Crystal	Symmetry	Case	Functional	Remark	Result	expt.
hexagonal delafossite CuScO2	-	(11-20) facet, 8.1 Å film	DFT-PBE	-	surface energy σ 0.99 J/m2	-
Ga4TeSe3	P3m1	neutral Se vacancy (VSe) (site 2 of 3), 32-atom cell	PBE+D3(BJ)	-	computed ε(lowest unoccupied) − ε(highest occupied) 0.245 eV	-
Ta2HfC3	P-3m1	(10-10) facet, 8.3 Å film	DFT-PBE	-	average distance from each atom to its closest neighbor 2.093 Å; film thickness (nucleus to nucleus) 7.080 Å; smallest interatomic separation 1.989 Å	-
NbTaSe2Te2	Cm	free-standing 2D crystal, 2 layers	DFT (LDA)	-	density of states within about 0.2 eV of the Fermi energy 0.845 states/eV per atom	-
Cd2TeSe	P-4m2	-	PBE+D4	-	computed maximum gap around the Fermi energy 0.455 eV; computed ε(lowest unoccupied) − ε(highest occupied) 0.455 eV	-
wurtzite ZnS	P63mc	(11-20) surface, 7.7 Å film	DFT (LDA)	doubtful: it includes the strain energy of another functional's geometry	surface energy σ 0.57 J/m2	-
Rh	Fm-3m	(311) surface, 11.4 Å film	BLYP	-	workfunction 4.39 eV	Rh (Fm-3m): work function 4.65 eV (mean of literature values, surface cleanliness less certain)
InPtLu	P-62m	-	DFT-r2SCAN	-	formation enthalpy -1.09 eV/atom	-
LuNi4Sn	F-43m	neutral Lu vacancy, 24-atom cell	LAK	-	density of states within about 0.4 eV of the Fermi energy 0.841 states/eV per atom	-
Li2GeTeO6	R3	neutral Ge vacancy (VGe), 40-atom cell, from the pure elements	PET-OMat-S+D3(BJ) (machine-learned potential)	-	formation energy E_f 11.01 eV	-
monoclinic ZrO2	P21/c	-	HSE06@PBE	-	computed Eg^dir 5.601 eV	smallest direct gap 5.3 eV (monoclinic, electron energy loss spectroscopy)
TaPb2ScO6	Amm2	neutral Pb vacancy (VPb), 30-atom cell	PBE0	-	computed ε(lowest unoccupied) − ε(highest occupied) 2.223 eV	-
La2ScInO6	P21/c	-	SevenNet-0 (machine-learned potential)	without LO-TO splitting	ω_max(Γ) 597 cm^-1	-
Ni2GeSi	Pmc21	(010) surface, 16.9 Å film	BLYP	-	workfunction 3.83 eV	-
TiGeSi	Fdd2	(010) facet, 10.8 Å film	DFT-PBEsol	-	average distance from each atom to its closest neighbor 2.569 Å; film thickness (nucleus to nucleus) 8.869 Å; smallest interatomic separation 2.538 Å	-
HfPtS2Se2	Imm2	(110) surface, 15.8 Å film	BLYP	doubtful: it includes the strain energy of another functional's geometry	surface energy σ 0.28 J/m2	-